Computed values

CsCuNpTe3 in Cmcm, No. 63 by r²SCAN+rVV10 → bulk modulus 26 GPa
Cr2Ru2C in P63/mmc, No. 194 by DFT (r2SCAN) → bulk modulus 228 GPa
BeSi(PO4)2 in C2 by DFT (r2SCAN) → bulk modulus 24 GPa
RbMn2AlO6 in C2/m, No. 12 by r²SCAN+rVV10 → bulk modulus 76 GPa
Li2Eu2H5F in P4/mmm, No. 123 by DFT (r2SCAN) → bulk modulus 54 GPa
Hf2NiN in Cmcm, No. 63 by DFT (r2SCAN) → bulk modulus 203 GPa
CsAsTeO6 in P312, No. 149 by r²SCAN+rVV10 → bulk modulus 67 GPa
CsBiF6 in F-43m by DFT (r2SCAN) → bulk modulus 6 GPa
LaOS in Cmce by r²SCAN+rVV10 → bulk modulus 97 GPa
HfGeS in P4/nmm, No. 129 by DFT-PBE → bulk modulus 124 GPa
fcc vanadium dihydride by DFT-PBE → bulk modulus 176 GPa
Gd2CF2 in P-3m1, No. 164 by DFT (r2SCAN) → bulk modulus 119 GPa
BaLaAlTiO6 in R3m, No. 160 by DFT (r2SCAN) → bulk modulus 189 GPa
SrYbSb in I4/mmm, No. 139 by DFT (r2SCAN) → bulk modulus 36 GPa
cubic ReO3 in Pm-3m by DFT (r2SCAN) → bulk modulus 267 GPa [measured: bulk modulus = 211 GPa (from measured elastic constants)]
HfNiIr2 in P4/mmm, No. 123 by DFT (r2SCAN) → bulk modulus 263 GPa
TiF4 (titanium(IV) fluoride) in I4/mmm, No. 139 by r²SCAN+rVV10 → bulk modulus 63 GPa
GeO2 (germanium(IV) oxide) in P-3m1, No. 164 by r²SCAN+rVV10 → bulk modulus 84 GPa [measured: GeO2 (amorphous): bulk modulus = 23 GPa]
NiVN in P4/nmm by DFT (r2SCAN) → bulk modulus 217 GPa
Tl2PbO2 in Pnma, No. 62 by r²SCAN+rVV10 → bulk modulus 24 GPa
Ti2Re in I4/mmm by DFT (r2SCAN) → bulk modulus 166 GPa
RhIrCu2Zn4 in P4/mmm, No. 123 by DFT (r2SCAN) → bulk modulus 173 GPa
PbTeO3 in P41 by DFT (r2SCAN) → bulk modulus 36 GPa
CeAuGe in P63mc, No. 186 by DFT (r2SCAN) → bulk modulus 84 GPa
LaNiAsO6 in P312, No. 149 by DFT (r2SCAN) → bulk modulus 167 GPa
Na2Ti5O8N2 in Cm, No. 8 by r²SCAN+rVV10 → bulk modulus 79 GPa
ScPdPtGa in F-43m by DFT-PBE → bulk modulus 139 GPa
EuAgP in P63/mmc, No. 194 by DFT (r2SCAN) → bulk modulus 66 GPa
TaMnGe in Pnma, No. 62 by DFT (r2SCAN) → bulk modulus 182 GPa
Gd2Cr2C3 in C2/m by DFT (r2SCAN) → bulk modulus 147 GPa
FeBe4Al in F-43m, No. 216 by DFT-PBE → bulk modulus 152 GPa
TlSe-type InGaTe2 by r²SCAN+rVV10 → bulk modulus 25 GPa